Calculated properties

tetragonal Hf2TaRu in P4/mmm, no. 123 | GGA-PBEsol | cell volume per atom 17.9 A^3/atom
triclinic NiPtCu12 in P-1, no. 2 | MACE-MPA-0 (machine-learned potential) | cell volume per atom 12.2 A^3/atom
L12 Fe3Ge | GGA-PBEsol | cell volume per atom 11.5 A^3/atom [experiment: Fe3Ge (P63/mmc): volume 12.21 Å³/atom (diffraction)]
monoclinic CsNaGeF6 in C2, no. 5 | PET-MAD-S 1.6+D3(BJ) (machine-learned potential) | cell volume per atom 18.6 A^3/atom
tetragonal Cs2MgI4 in I4/mmm, no. 139 | PET-OMAD-S (machine-learned potential) | cell volume per atom 44.4 A^3/atom
monoclinic Cu2HgGeSSe3 in Cm, no. 8 | PET-MAD-S 1.6 (machine-learned potential) | cell volume per atom 22.4 A^3/atom
MgY2Ag in P4/mmm | r²SCAN | cell volume per atom 25.7 A^3/atom
monoclinic Cu4In2SnSb in Pm, no. 6 | GGA-PBEsol | cell volume per atom 17.6 A^3/atom
tetragonal SrPd4Bi2 in P42/mnm, no. 136 | r²SCAN | cell volume per atom 21.4 A^3/atom
orthorhombic Ti5W in Cmmm, no. 65 | WC | cell volume per atom 16.5 A^3/atom
triclinic CuAgAl2S3Te in P1, no. 1 | GGA-PBEsol | cell volume per atom 21.3 A^3/atom
rhombohedral Cu4Al3 in R3, no. 146 | PET-MAD-S 1.6 (machine-learned potential) | cell volume per atom 12.9 A^3/atom
tetragonal Sc2ZrZn in P4/mmm, no. 123 | r²SCAN | cell volume per atom 21.2 A^3/atom
BaCaZnBi2 in Cmc21 | r²SCAN | cell volume per atom 33.4 A^3/atom
Co5RuGe2Si in Amm2 | r²SCAN | cell volume per atom 12.0 A^3/atom
tetragonal ordered Ba0.5Ca0.5AgTeF in P4mm, no. 99 | r²SCAN | cell volume per atom 23.0 A^3/atom
orthorhombic ScNbCo2Sb2 in Pmn21, no. 31 | r²SCAN | cell volume per atom 17.8 A^3/atom
hexagonal PdS (palladium sulfide) in P63/mmc, no. 194 | PET-OMAD-S (machine-learned potential) | cell volume per atom 15.6 A^3/atom [experiment: PdS (P42/m): volume 17.08 Å³/atom (diffraction)]
monoclinic ZnSnPBi in Cc, no. 9 | PET-MAD-S 1.6 (machine-learned potential) | cell volume per atom 27.9 A^3/atom
cubic BaPbZr2O6 in Fm-3m, no. 225 | HSE | cell volume per atom 14.5 A^3/atom
rhombohedral AgBC4P3N in R3m, no. 160 | r²SCAN | cell volume per atom 24.7 A^3/atom
hexagonal HfSi2 (hafnium disilicide) in P6222, no. 180 | PET-OMAD-S (machine-learned potential) | cell volume per atom 15.8 A^3/atom [experiment: HfSi2 (Cmcm): volume 16.23 Å³/atom (diffraction)]
tetragonal ordered AlSb0.5P0.5 in I-42d, no. 122 | SevenNet-0 (machine-learned potential) | cell volume per atom 25.7 A^3/atom
tetragonal ordered Cd0.25Hg0.5Zn0.25S in I-42m, no. 121 | r²SCAN | cell volume per atom 24.1 A^3/atom